With LAK, we obtain for HfSc₂N₃ (space group P3̄m1, no. 164) a density of electronic states g(E) within roughly 0.2 eV on either side of the Fermi level of 0.172 states/eV per atom.

With r2SCAN+rVV10, we obtain for NbZrSe₄ (space group P2/m, no. 10) (+1.5% [001] uniaxial strain) a longest Zr bond length in the first coordination shell of 2.694 Å and an average Poisson strain of -0.289 %.

With r2SCAN-L, we obtain for Ba3P2O2Se6 (space group P-3m1) (remark: doubtful: it includes the strain energy of another functional's geometry) a formation energy of -1.62 eV/atom.

Calculations on Y2NiGe3 (space group P6/mmm) (+3% biaxial strain in the (11-20) plane, other dimensions held) with DFT (PBEsol) yield a calculated band gap of 0.00 eV.

With PET-OMat-S (machine-learned potential), we obtain for CoIr₂Mn₄ (space group R3̄m, no. 166) a bulk elastic modulus of 137 GPa.

With MACE-MPA-0 (machine-learned potential), we obtain for CrTi₂N₃ (space group I4/mmm, no. 139) (-0.75% biaxial strain parallel to (001)) a volume of 9.1 Å³/atom.

Calculations on Ta2Ga2O2BrCl7 (space group P1) with DFT-LDA yield a calculated band gap of 1.58 eV.

Calculations on Ni5Ag2Sn (space group I4/mmm) with HSE06 hybrid DFT yield a density of electronic states g(E) within roughly 0.2 eV on either side of the Fermi level of 0.293 states/eV per atom.

Calculations on Y₃Si₅N₉O (space group Pbcm, no. 57) with SevenNet-0 (machine-learned potential) yield a volume of 12.2 Å³/atom. In experiments on Y3Si5N9O (Pbcm), the volume is 11.82 Å³/atom (150 K, diffraction).

With PET-OMAD-S (machine-learned potential), we obtain for Na₃AsS₄ (space group I4̄2m, no. 121) (remark: doubtful: it relaxed to a cell whose proportions differ from the given one's by over 8%) a min. optical phonon freq. at Γ (imag. as negative) of 59.72 cm-1.

Calculations on Sr2AlNbO6 (space group Fm-3m) (+2.25% biaxial strain in the (111) plane) with HISS (remark: doubtful: the result may have an error that comes from the set-up or the analysis) yield a CBM effective mass of 0.89 mₑ.

With MACE-MPA-0 (machine-learned potential), we obtain for Ag6Au2In (space group Immm) a min. optical phonon freq. at Γ (imag. as negative) of 61.54 cm-1.